Computed values

r2SCAN meta-GGA predicts that Zr8CO3 in C2/m, no. 12 has a mean atomic volume of 16.4 Å3/atom.

r2SCAN meta-GGA gives the neutral point defect V_O in YRhO3 in Pnma, no. 62 (O-rich) an energy of formation of 3.92 eV.

r2SCAN meta-GGA gives the (011) surface plane of La3Ru8B6 in Fmmm, no. 69 a work function φ of 3.51 eV.

r2SCAN meta-GGA gives CdIn4As4Se in Cm, no. 8 a density ρ of 5.52 g/cm³, an energy relative to competing phases of 18 meV atom⁻¹ and a cohesive energy per atom of 2.91 eV atom⁻¹.

the study of a defect (r²SCAN, against HSE06's band edges) gives interstitial Cu in Y3Si6N11 in P4bm an energy of formation of the defect with the Fermi energy at the gap centre, in the growth limit that favours it of 1.40 eV and an interstitial E_f at E_F = E_g/2 (elemental chemical potential) of 1.40 eV.

r2SCAN meta-GGA predicts that TbRuGa3 in Pm-3m, no. 221 (remark: 4f levels left out) has a calculated bandgap energy of 0.00 eV.

r²SCAN+rVV10 gives thiourea (CH4N2S) in Pnma, no. 62 a formation energy of -0.26 eV atom⁻¹. Measurements on CH4N2S (Pnma) find a formation enthalpy of -89.07 kJ/mol (compiled from the NIST WebBook).

r2SCAN meta-GGA gives Ba8SrAg6 in R-3, no. 148 a G of 7 GPa and an E-modulus of 18 GPa.

r2SCAN meta-GGA predicts that Gd2HfN3 in C2/m, no. 12 has a density ρ of 10.70 g/cm³, an energy relative to competing phases of 6 meV atom⁻¹, a cohesive energy per atom of 6.66 eV atom⁻¹ and a N(E_F) of 0.19 per eV per atom.

r²SCAN's bands with HSE06's correction to the gap (with spin-orbit coupling) predicts that BaSr4Au2O8 in I4/mmm, no. 139 (temperature: 300, carriers: electrons, doping: 19) has a calculated band gap including spin-orbit coupling of 2.97 eV.

r2SCAN meta-GGA predicts that the (103) surface plane of Y3GeS2 in Immm, no. 71 (remark: on (103), next to Ge and Y) has a H2 dissociation barrier starting from the gas-phase molecule at the r2SCAN level of 0.522 eV, a DFT-r2SCAN reaction barrier for H2 dissociation from the adsorbed molecular precursor of 0.74 eV, a r2SCAN saddle-point energy for H2 dissociation of 0.52 eV and a DFT-r2SCAN energy of side-by-side H2 dissociation products of 0.45 eV.

r2SCAN meta-GGA gives Mg32Rh31InSi32 in Cm a formation energy of -0.72 eV atom⁻¹.

derived from a search for surface states (r²SCAN) gives TiW2O8 in C2/c, no. 15 a bulk bandgap retention at the surface with a semilocal functional of 97 %.

r2SCAN meta-GGA gives W5MnB18 in P3m1, no. 156 a magnetic moment of 0.00 μB/atom.

r2SCAN meta-GGA gives Ba2LaTaO6 in C2/m, no. 12 a density ρ of 7.08 g/cm³, an energy relative to competing phases of -33 meV atom⁻¹ and a cohesive energy per atom of 6.66 eV atom⁻¹.

r2SCAN meta-GGA predicts that GdCo2Ge2 in I4/mmm, no. 139 has a largest local moment of 7.13 Bohr magnetons, a spontaneous magnetization of 0.00 T, an absolute spin polarisation at the Fermi level of 0.00 % and an energy of the lowest non-ferromagnetic order relative to the ferromagnetic state of -26 meV per magnetic atom.

r²SCAN+rVV10 predicts that the neutral point defect V_S in Ag2AlBS4 in I-4, no. 82 has a vacancy-induced Δμ_tot of 0.00 Bohr magnetons.

r²SCAN+rVV10 predicts that Sc3Mg3In2 in P4/mmm (no spin) has a mean atomic volume of 22.4 Å3/atom.

r2SCAN meta-GGA gives the (131) surface of Ir5Pd in Cmmm a non-dissociative H2O adsorption energy with the r2SCAN functional of -0.48 eV.

r²SCAN+rVV10 predicts that CaY2O4 in Fd-3m, no. 227 has a magnetic moment of 0.00 μB/atom.

r2SCAN meta-GGA predicts that β-MgSO4 has a mean atomic volume of 11.4 Å3/atom. In experiments on it, the volume is 11.35 Å³/atom (293 K, diffraction).

DFT (PBEsol) predicts that the (10-10) surface of NdVGe3 in P63/mmc has a work function φ of 4.16 eV.

r2SCAN meta-GGA gives the (21-31) surface of Ta6Nb in R-3 (remark: on (21−31), with the saddle 0.41 eV below the gas) a NH3 dissociation barrier starting from the gas-phase molecule at the r2SCAN level of 0.00 eV.

DFT (PBEsol) predicts that HfZr3N2 in P-3m1, no. 164 has a magnetic moment of 0.00 μB/atom.

r²SCAN+rVV10 gives Li2FeI4 in P-42m, no. 111 an elongation ratio of the Wulff shape of 1.59, an equilibrium crystal shape (ECS) flatness of 1, a surface area fraction of the dominant form on the equilibrium crystal shape of 43 %, a Wulff-shape surface energy Σγ_hkl A_hkl/ΣA_hkl of 0.20 J m-2, a 5 nm particle formation energy of -0.827 eV atom⁻¹ and a Wulff crystal sphericity of 0.89.

r2SCAN meta-GGA predicts that CaCu5-type GdFe5 in P6/mmm, no. 191 has a calculated bandgap energy of 0.00 eV.

the study of adsorption in HSE06 (starting from r²SCAN's structures) gives the (01-18) surface plane of Ti4C3N in R-3m, no. 166 an adsorption energy E_ads of Cl at the HSE06 level of -0.767 eV.

r2SCAN meta-GGA gives Ti2W2C3 in C2/m, no. 12 a G of 166 GPa and an E-modulus of 410 GPa.

r2SCAN meta-GGA gives Sc5Ir4Si10 in P4/mbm a compression modulus of 153 GPa.

r2SCAN meta-GGA gives Pb3TiO5 in P4mm a magnetic moment of 0.00 μB/atom.

r²SCAN+rVV10 gives CdInGeAs3 in Cm, no. 8 a mean atomic volume of 26.1 Å3/atom.

r2SCAN meta-GGA predicts that the (201) surface plane of Ti2BeSi2 in P4/mbm, no. 127 (remark: on (201), O next to Ti, H to Si and Ti) has a DFT-r2SCAN reaction barrier for H2O dissociation from the adsorbed molecular precursor of 0.58 eV and a r2SCAN saddle-point energy for H2O dissociation of -0.387 eV.